Computed values

- GeSb₄Se₇ (P3̄m1, no. 164), ε_[11̄00] = +0.5%, uniaxial: r2SCAN+rVV10 lattice constant a 4.033 Å, lattice constant c 22.49 Å, density 5.849 g/cm³, mean distance to the nearest neighbour 2.812 Å, shortest distance from Se to its first shell of neighbours 2.788 Å, longest distance from Se to its first shell of neighbours 2.999 Å
- CaMnSb₂ (P4/nmm, no. 129): r2SCAN lattice constant a 4.341 Å, lattice constant c 11.11 Å, density 5.369 g/cm³, mean distance to the nearest neighbour 2.973 Å; vs experimental value: CaMnSb2 (SrZnSb2 type, Pnma): density = 5.43 g/cm³ (single crystal, X-ray density, X-ray diffraction)
- C₁₈H₁₂N₆NiS₄ (P1̄, no. 2), at a pressure of 2 GPa: r2SCAN+D3(BJ) lattice constant a 7.054 Å, lattice constant b 8.603 Å, lattice constant c 8.993 Å, density 1.820 g/cm³, mean distance to the nearest neighbour 1.207 Å, shortest distance from C to its first shell of neighbours 1.077 Å
- Cu2NiSn (R3m), at 5 GPa: r2SCAN lattice constant a 4.197 Å, lattice constant c 20.59 Å, density 9.659 g/cm³, mean distance to the nearest neighbour 2.536 Å, shortest distance from Sn to its first shell of neighbours 2.525 Å, longest distance from Sn to its first shell of neighbours 3.031 Å
- VCo₂Pt (P4/mmm, no. 123): r2SCAN (remark: doubtful) lattice constant a 3.686 Å, lattice constant c 3.660 Å, density 12.15 g/cm³, mean distance to the nearest neighbour 2.597 Å
- 2H-ZnS, -1.5% (112̄0) biaxial strain: PBEsol lattice constant a 3.751 Å, lattice constant c 6.113 Å, density 4.284 g/cm³, mean distance to the nearest neighbour 2.302 Å, shortest distance from Zn to its first shell of neighbours 2.302 Å, longest distance from Zn to its first shell of neighbours 2.310 Å; vs experimental value: unstrained ZnS (2H, P63mc): a = 3.819, c = 6.246 Å; unstrained ZnS (wurtzite 2H, P63mc): density = 4.089 g/cm³ (X-ray density)
- CsCaSbCl₆ (P312, no. 149): HSE06 lattice constant a 7.108 Å, lattice constant c 7.665 Å, density 2.513 g/cm³, mean distance to the nearest neighbour 2.767 Å, shortest distance from Sb to its first shell of neighbours 2.661 Å, longest distance from Sb to its first shell of neighbours 2.661 Å
- Fe₃In₄ (C2/m, no. 12), at a pressure of 16 GPa: PBEsol lattice constant a 10.76 Å, lattice constant b 4.122 Å, lattice constant c 5.384 Å, density 9.494 g/cm³, mean distance to the nearest neighbour 2.436 Å, shortest distance from In to its first shell of neighbours 2.510 Å
- C10H16N2O8Pd (P1), at 1.5 GPa: rVV10 lattice constant a 4.724 Å, lattice constant b 5.042 Å, lattice constant c 13.21 Å, density 2.223 g/cm³, mean distance to the nearest neighbour 1.148 Å, shortest distance from C to its first shell of neighbours 1.095 Å; vs experimental value: C10H16N2O8Pd (P1): a = 4.886, b = 5.16, c = 13.365 Å (single crystal, 200 K, single-crystal X-ray diffraction, on the paper's own axes)
- Ir3CuAl6 (P3m1): r2SCAN lattice constant a 4.164 Å, lattice constant c 10.25 Å, density 8.655 g/cm³, mean distance to the nearest neighbour 2.490 Å, shortest distance from Al to its first shell of neighbours 2.435 Å, longest distance from Al to its first shell of neighbours 3.161 Å
- B₃N₂P (Fmm2, no. 42), at a pressure of 1 GPa: r2SCAN+D3(BJ) lattice constant a 2.700 Å, lattice constant b 6.892 Å, lattice constant c 14.38 Å, density 2.269 g/cm³, mean distance to the nearest neighbour 1.507 Å, shortest distance from P to its first shell of neighbours 1.745 Å
- CS₁₄ (R3̄m, no. 166): HSE06+D3 lattice constant a 11.05 Å, lattice constant c 11.88 Å, density 1.827 g/cm³, mean distance to the nearest neighbour 1.939 Å, shortest distance from S to its first shell of neighbours 1.542 Å, longest distance from S to its first shell of neighbours 2.038 Å; vs experimental value: a = 10.668, c = 11.551 Å (diffraction)
- Mg₆MnAs₂ (P6̄2m, no. 189), ε_[0001] = -0.75%, uniaxial: PBEsol lattice constant a 7.179 Å, lattice constant c 3.955 Å, density 3.298 g/cm³, mean distance to the nearest neighbour 2.766 Å, shortest distance from As to its first shell of neighbours 2.709 Å, longest distance from As to its first shell of neighbours 2.950 Å
- simple cubic P: r2SCAN+D3(BJ) lattice constant a 2.416 Å, density 3.645 g/cm³, mean distance to the nearest neighbour 2.416 Å, shortest distance from P to its first shell of neighbours 2.416 Å, longest distance from P to its first shell of neighbours 2.416 Å; vs experimental value: P (yellow, I-43m): density = 1.83 g/cm³ (288 to 293 K)
- ordered InSe₀.₇₅S₀.₂₅ (P3m1, no. 156): r2SCAN+D3(BJ) lattice constant a 3.986 Å, lattice constant c 16.72 Å, density 5.257 g/cm³, mean distance to the nearest neighbour 2.614 Å
- YScN₂ (C2, no. 5), +1% (010) biaxial strain: r2SCAN lattice constant a 5.837 Å, lattice constant b 9.955 Å, lattice constant c 5.832 Å, density 5.053 g/cm³, mean distance to the nearest neighbour 2.301 Å, shortest distance from Y to its first shell of neighbours 2.357 Å
- CaCdOS (P6₃mc, no. 186), ε_[0001] = +0.5%, uniaxial: HSE06 lattice constant a 3.845 Å, lattice constant c 12.37 Å, density 4.206 g/cm³, mean distance to the nearest neighbour 2.287 Å, shortest distance from Ca to its first shell of neighbours 2.340 Å, longest distance from Ca to its first shell of neighbours 2.340 Å
- Au₄Si (I4̄2m, no. 121): r2SCAN lattice constant a 5.707 Å, density 15.03 g/cm³, mean distance to the nearest neighbour 2.494 Å
- C₆F₄I₂ (P2₁/c, no. 14), at a pressure of 2 GPa: HSE06+D3 lattice constant a 7.769 Å, lattice constant b 5.851 Å, lattice constant c 8.584 Å, density 3.470 g/cm³, mean distance to the nearest neighbour 1.463 Å, shortest distance from C to its first shell of neighbours 1.335 Å; vs experimental value: C6F4I2 (P21/c): a = 6.219, b = 11.617, c = 5.788 Å (180 K, X-ray diffraction, on the paper's own axes)
- GdSF (P4/nmm, no. 129): PBEsol lattice constant a 3.790 Å, lattice constant c 6.810 Å, density 7.073 g/cm³, mean distance to the nearest neighbour 2.575 Å; vs experimental value: a = 3.82 Å (PbFCl type), density = 6.85 g/cm³ (tetragonal PbFCl type, X-ray density)
- C₄H₁₂Br₆O₄Ta₂ (P1̄, no. 2), -4.5% (001) biaxial strain: HSE06+D3 lattice constant a 6.334 Å, lattice constant b 6.932 Å, lattice constant c 9.697 Å, density 3.996 g/cm³, mean distance to the nearest neighbour 1.489 Å, shortest distance from Ta to its first shell of neighbours 1.813 Å; vs experimental value: C4H12Br6O4Ta2 (P-1): a = 6.51, b = 7.174, c = 9.206 Å (100 K, X-ray diffraction, on the paper's own axes)
- In₂BiS₄ (Imma, no. 74): r2SCAN lattice constant a 7.933 Å, lattice constant b 8.105 Å, lattice constant c 11.32 Å, density 5.172 g/cm³, mean distance to the nearest neighbour 2.634 Å, shortest distance from S to its first shell of neighbours 2.574 Å
- C₄H₄I₂ (P1̄, no. 2): HSE06+D3 lattice constant a 4.636 Å, lattice constant b 5.848 Å, lattice constant c 13.08 Å, density 2.894 g/cm³, mean distance to the nearest neighbour 1.281 Å; vs experimental value: a = 4.408, b = 5.849, c = 12.965 Å (single crystal, 90 K, single-crystal X-ray diffraction, on the paper's own axes)
- InGa₅P₂Sb₄ (P3m1, no. 156), -1.5% (0001) biaxial strain: r2SCAN lattice constant a 4.149 Å, lattice constant c 21.11 Å, density 5.341 g/cm³, mean distance to the nearest neighbour 2.525 Å, shortest distance from P to its first shell of neighbours 2.366 Å, longest distance from P to its first shell of neighbours 2.495 Å